Computed values

We ran DFT (PBEsol) on Cs₃H₂F [P3̄m1, No. 164] and found that its lowest zone-center optical phonon frequency (negative if imaginary) is 35.11 cm⁻¹, its lowest photon energy hν with α ≥ 10 μm⁻¹ is 3.462 eV, its spectral reflectance at 589 nm is 9.321 %, its index of refraction at 589 nm is 1.879, its extinction coefficient at 589 nm is 0.000 and its index of refraction at 193 nm is 1.705.

In the lab, La2O3 (C-form, Ia-3) shows an optical gap of 5.6 eV (film, onset of strong absorption, UV absorption edge). We ran DD-PBE0 on hexagonal La₂O₃ ([0001], [11̄00] shear strain component = +1.2%) and found that its calculated direct gap Eg,dir is 5.824 eV.

When rock-salt NbC ([110], [001] shear strain component = +1.12%) is calculated with WC (remark: doubtful: the differences between the cells may be largely numerical noise or rounding), the density of states N(E) averaged over approximately EF ± 0.2 eV is 0.361 states/eV per atom and the mean Fermi speed is 8.114 10⁵ m/s.

We ran r²SCAN+rVV10 on Pb₅GeO₈ [P1̄, No. 2] (in the SnPb₅O₈ lattice) and found that its mean NN distance is 2.050 Å and its mean bond length between the Ge site and its 6 nearest neighbours is 1.936 Å.

We ran SevenNet-0 (machine-learned potential) on Nb₄Co₅Ni₃ [Pm, No. 6] and found that its formation energy is -0.19 eV/atom.

When VNiSb [P63/mmc] is calculated with DFT (PBEsol), the density of states N(E) averaged over approximately EF ± 0.4 eV is 0.980 states/eV per atom, the near-EF spin polarization is 11.25 %, the Hill shear modulus is 59.64 GPa, the isotropic Young's modulus in the Voigt–Reuss–Hill (VRH) scheme is 159.7 GPa, the frequency of the highest optical mode at Γ in the computed cell is 269.0 cm⁻¹ and the largest atomic spin magnetic moment is 0.923 μ_B.

We ran DFT (PBEsol) on LaScAl₂O₆ [Imm2, No. 44] (under biaxial strain of +1.6% in the (001) plane, other dimensions fixed) and found that its electron band mass is 1.63 m0.

We ran DFT (PBEsol) on CrPtPdNi [P2/m, No. 10] (+1.6% (010) biaxial strain) and found that its longest Pt bond length in the first coordination shell is 2.709 Å and its out-of-plane strain ε⊥ for the (010) orientation is -1.154 %.

We ran SOGGA11 on Ca₂SnSiP₄ [I4̄, No. 82] (remark: doubtful: it relaxed to a cell whose proportions differ from the given one's by over 8%) and found that its electron band mass is 2.87 m0.

When Ti4Rh4AsP3 [P-43m] is calculated with DFT-LDA, the lowest photon energy hν with α ≥ 10 μm⁻¹ is 2.031 eV, the spectral reflectance at 589 nm is 55.47 %, the index of refraction at 589 nm is 6.728, the extinction coefficient at 589 nm is 0.850, the index of refraction at 193 nm is 1.841 and the extinction coefficient at 193 nm is 2.549.

We ran HSE06 hybrid DFT on TaWN [P4/nmm, No. 129] and found that its calculated E_gap is 0.00 eV.

We ran DFT-LDA on MoWIr₆Ge₈ [R3, No. 146] (under 4 GPa) and found that its density of states N(E) averaged over approximately EF ± 0.4 eV is 0.490 states/eV per atom.

We ran GLLB-SC on CdZn₃SSe₃ [Cm, No. 8] and found that its calculated direct gap Eg,dir is 2.099 eV.

Measurements on C7BrF4N (Pna21) find a volume of 14.34 Å³/atom (180 K, diffraction). We ran HSE06+D3 on C₇BrF₄N [Pna2₁, No. 33] and found that its V/N is 14.6 Å^3/atom.

We ran PET-MAD-S 1.6+D3(BJ) (machine-learned potential) on Ga₅C₃N [P6₃mc, No. 186] and found that its lowest zone-center optical phonon frequency (negative if imaginary) is 51.66 cm⁻¹.

When Sn5GeN8 [R-3m] is calculated with GLLB-SC, the hole conductivity effective mass (directional harmonic mean) is 0.962 m0.